Simulation summary

Calculations on FeTiSr₂O₆ (space group P4/mmm, no. 123) with PET-OMat-S (machine-learned potential) (remark: without LO-TO splitting) yield a top zone-centre optical mode of 701 1/cm. Calculations on PdSr₂O₃ (space group Immm, no. 71) (+2% uniaxial strain along [001], other dimensions held) with DFT-PBEsol (remark: without LO-TO splitting) yield a top zone-centre optical mode of 646 1/cm. With DFT-PBE, we obtain for AlGaP₂ (space group P-4m2, no. 115) (+1.5% uniaxial strain along [100]) (remark: without LO-TO splitting) a top zone-centre optical mode of 423 1/cm. With PET-OMAD-S+D3(BJ) (machine-learned potential), we obtain for Al₂SeS (space group P-6m2, no. 187) (remark: without LO-TO splitting) a top zone-centre optical mode of 487 1/cm. Calculations on delta-titanium(III) nitride (-3.6% uniaxial strain along [111], other dimensions held) with DFT-PBE (remark: without LO-TO splitting) yield a top zone-centre optical mode of 551 1/cm. In the lab, Si0.5Ge0.5 (diamond-type random alloy, Fd-3m) shows a highest zone-centre phonon of 490 cm⁻¹ (film, 300 K, Raman scattering). With DFT-PBEsol, we obtain for SiGe (space group I-4m2, no. 119) (+3% uniaxial strain along [110], other dimensions held) (remark: without LO-TO splitting) a top zone-centre optical mode of 455 1/cm. With SevenNet-l3i5 (machine-learned potential), we obtain for SbRuO₃ (space group R3c, no. 161) (remark: without LO-TO splitting) a top zone-centre optical mode of 627 1/cm. Calculations on WTi (space group Cmmm, no. 65) (+2.4% shear strain between [010] and [100]) with DFT-PBE (remark: without LO-TO splitting) yield a top zone-centre optical mode of 229 1/cm. Experimentally, InN (F-43m) has a highest zone-centre phonon of 457 cm⁻¹ (film, Raman scattering). Calculations on wurtzite indium mononitride (space group P6₃mc, no. 186) (-2.25% biaxial strain in the (10-10) plane) with GFN1-xTB (tight binding) (remark: without LO-TO splitting) yield a top zone-centre optical mode of 442 1/cm. With SevenNet-0 (machine-learned potential), we obtain for HfZrPb₂O₆ (space group Fm-3m, no. 225) (remark: without LO-TO splitting) a top zone-centre optical mode of 806 1/cm. With PET-OMat-S (machine-learned potential), we obtain for B2 NbRu (space group Pm-3m) (remark: without LO-TO splitting) a top zone-centre optical mode of 130 1/cm. With DFT-r2SCAN, we obtain for Ti₂N₂O (space group I4/mmm, no. 139) (remark: without LO-TO splitting) a top zone-centre optical mode of 782 1/cm. Calculations on GaAgCd₄O₆ (space group P2/m, no. 10) with MACE-MPA-0 (machine-learned potential) (remark: without LO-TO splitting) yield a top zone-centre optical mode of 455 1/cm. With SevenNet-l3i5 (machine-learned potential), we obtain for HgCuAgI₄ (space group P222, no. 16) (+2.4% biaxial strain in the (100) plane) (remark: without LO-TO splitting) a top zone-centre optical mode of 134 1/cm. With DFT-PBEsol, we obtain for Ta₃NbO₈ (space group C2/m, no. 12) (remark: without LO-TO splitting) a top zone-centre optical mode of 693 1/cm. With DFT-PBEsol, we obtain for HfZr₃O₈ (space group P-4m2, no. 115) (+2.25% biaxial strain in the (001) plane, other dimensions held) (remark: without LO-TO splitting) a top zone-centre optical mode of 624 1/cm.